First-principles data

Task: estimate the DFT-PBEsol result for the (001) surface of ScBiO3 in P21/c (11.3 Å film).
Answer: IP 5.5 eV

Task: estimate the BEEF-vdW result for the (110) surface of tetragonal Nb2WMo in P4/mmm (6.8 Å slab).
Answer: density of states within about 0.2 eV of the Fermi energy 1.138 states/eV per atom

Task: estimate the HISS result for the (11-20) surface of trigonal W2RuNi2Si4 in P3m1 (5.9 Å slab).
Answer: workfunction 4.7 eV

Task: estimate the r2SCAN+D3(BJ)-ATM+SOC result for monoclinic SnZnS2 in Cm.
Answer: ΔHf -0.6 eV/atom

Task: estimate the AM05 result for tetragonal Ta3B2 in P4/mbm.
Answer: density of states within about 0.4 eV of the Fermi energy 0.291 states/eV per atom

Q: What does DFT (LDA) give for the (010) surface of ScO2 in C2/m (10.1 Å film)?
A: The calculated direct band gap is 2.739 eV.

Task: estimate the DD-RSH-CAM result for rhombohedral Ba4HfO6 in R-3c.
Answer: calculated largest eigenvalue gap in the neighborhood of the Fermi level 5.766 eV and calculated E_LUMO − E_HOMO 5.766 eV

Task: estimate the DFT (r2SCAN) result for cubic Cs2NaAlF6 in Fm-3m.
Answer: atomic volume 16 A^3/atom
Experimentally, Cs2NaAlF6 (R-3m) has a volume of 16.46 Å³/atom (diffraction).

Q: What does r2SCAN+D3(BJ)-ATM+SOC give for monoclinic Mo4S5Se2Te in Pm (remark: doubtful)?
A: The average electron effective mass is 0.69 m₀.

Q: What does DFT-PBEsol give for orthorhombic Pd2NiTe2 in Ibam?
A: The density of states within about 0.2 eV of the Fermi energy is 0.570 states/eV per atom.

Q: What does hybrid DFT (HSE06) give for a neutral platinum-site vacancy (next to 2 Mn, 8 Pt and 2 Y) in tetragonal YMnPt6 in P4/mmm (32 atoms/cell)?
A: The density of states within about 0.4 eV of the Fermi energy is 0.509 states/eV per atom, the near-EF spin polarization is 3.14 % and the highest spin moment of any atom is 4.398 μB.

Q: What does DFT-PBEsol give for a neutral Sr vacancy in SrGeN2 in I-42d (32-atom cell, from the pure elements) (remark: doubtful)?
A: The E_f is 5.2 eV.

Q: What does DFT (r2SCAN) give for tin incorporated on the rhodium sublattice in rhombohedral KRhTe2 in R3m (1 of 7 replaced)?
A: The substitution energy E_sub is 0.8 eV.

Q: What does DFT-PBEsol give for tetragonal MgBeSn2P4 in I-4 (remark: doubtful)?
A: The εs is 13.

Task: estimate the r2SCAN+SOC result for rhombohedral Y5P4Sb in R-3m.
Answer: density of states within about 0.2 eV of the Fermi energy 0.136 states/eV per atom

Q: What does OFR2 give for Rh7Pd in Fm-3m?
A: The density of states within about 0.4 eV of the Fermi energy is 1.544 states/eV per atom.

Task: estimate the r2SCAN+D3(BJ)-ATM+SOC result for a neutral Mo vacancy in Nb4MoCN4 in P3m1 (40-atom cell).
Answer: density of states within about 0.4 eV of the Fermi energy 0.282 states/eV per atom

Task: estimate the hybrid DFT (HSE06) result for trigonal HfNbCN in P3m1.
Answer: density of states within about 0.4 eV of the Fermi energy 0.241 states/eV per atom

Q: What does r2SCAN+D3(BJ)-ATM give for tetragonal Ti5AlSn2 in I4/mcm?
A: The ΔHf is -0.4 eV/atom.

Task: estimate the MS1 result for the (11-20) surface of trigonal BaSrAg2Zn2 in P-3m1 (9.2 Å slab) (remark: doubtful: it includes the strain energy of another functional's geometry).
Answer: surface energy σ 0.6 J m⁻²

Q: What does DFT-PBEsol give for BaAlSiH in P3m1?
A: The atomic volume is 20 A^3/atom.

Q: What does r2SCAN+SOC give for neutral zirconium on the hafnium site in hexagonal HfZrCGe in P-6m2 (32 atoms/cell)?
A: The density of states within about 0.4 eV of the Fermi energy is 0.358 states/eV per atom.

Q: What does SG4 give for the (100) surface of orthorhombic LaNi2GeN in Cmcm (5.5 Å slab)?
A: The workfunction is 3.8 eV.

Q: What does r2SCAN+rVV10 give for a neutral nickel-site vacancy in tetragonal Sc4NiCu3 in P4/mmm (32 atoms/cell)?
A: The density of states within about 0.4 eV of the Fermi energy is 0.698 states/eV per atom.